Computed values

compound & space group & system & method & result & experimental value \\
\hline
strontium niobium oxide SrNb$_{3}$O$_{6}$ & P$\bar{6}$2m & - & r²SCAN & formation energy -2.87 eV/atom & - \\
NbK$_{2}$AsO$_{2}$ & Cmc2$_{1}$ & temperature: 300 & Boltzmann equation in PET-MAD, on a structure that the potential relaxed and DFT didn't & wave-like tunneling fraction of κ$_{L}$ at room temperature from the Boltzmann transport equation with a machine learning potential 18 %; 4ph share of the total scattering rate of heat-carrying phonons at room temperature (phonon BTE with an ML potential) 19 %; phonon mean free path at 50% cumulative lattice thermal conductivity at room temperature (BTE, machine-learning potential) 9.2 nm & - \\
CoTaTe2 & P21/c & - & r²SCAN+rVV10 & atomic volume 22.8 Å³ per atom & volume 22.21 Å³/atom (298 K, diffraction) \\
lithium silver fluoride LiAgF$_{4}$ & I4/mcm & - & r²SCAN & volumetric mass density 4.51 g/cc; E$_{hull}$ (compound itself excluded from the hull) 32 meV/atom; cohesive energy E$_{c}$ 3.18 eV/atom & - \\
barium tantalum vanadium oxide BaTaVO$_{6}$ & Pc & - & r²SCAN & high-frequency dielectric constant ε$_{∞}$ (r2SCAN) 4.89 & - \\
Au$_{2}$BaGeSe$_{4}$ & I222 & - & r²SCAN+rVV10 & electron density-of-states effective mass 0.46 m0; lightest principal electron mass 0.39 m0; maximum directional electron effective mass 0.57 m0; CB to CB+1 separation ΔE at the CBM k-point 1.67 eV; hole DOS mass 0.59 m0; m$_{h}$* along the lightest direction 0.26 m0 & - \\
Pd$_{2}$Cu$_{2}$Zn$_{3}$Sn$_{2}$ intermetallic & R$\bar{3}$m & wavelength: 800, thickness: 10 & PBEsol & minimum plasma energy over polarizations 6.32 eV; spectral reflectance at 800 nm 66 %; −ε$_{1}$/ε$_{2}$ at 800 nm 0.50; lightness L* 84; redness (a*) 0.00; colour coordinate b* 7 & - \\
RbAsTe2 & R-3m & temperature: 300 & PET-OMAD, anharmonic (SCPH), static frequency at 300 K (on a structure that the potential relaxed and DFT didn't) & static frequency of the lowest Γ-point optical phonon at room temperature from SCPH with a machine-learned potential 54 cm⁻¹ & - \\
strontium calcium magnesium nitride SrCa$_{2}$Mg$_{6}$N$_{6}$ & P$\bar{3}$m1 & - & HSE06 & calculated band gap 3.04 eV & - \\
RuSrPH & P4/nmm & - & r²SCAN & r2SCAN electron-phonon resistivity at room temperature in the lowest-resistivity direction 18.73 μΩ·cm; maximum-to-minimum directional resistivity ratio from the r²SCAN functional 8.84; phonon contribution to the resistivity at 77 K (Ziman formula, r2SCAN meta-GGA) 3.12 μΩ·cm; phonon-limited TCR at room temperature 0.40 % per K; τ$_{Drude}$ (300 K, r2SCAN) 26.1 fs; Drude plasma frequency calculated with r2SCAN 2.66 eV & - \\
vanadium oxide V$_{2}$O$_{5}$ & Cc & - & r²SCAN & atomic volume 13.5 Å³ per atom & V2O5 (Pmmn): volume 12.65 Å³/atom (diffraction) \\
LuCl3 & Cmcm & - & HSE06 & calculated band gap 5.00 eV & - \\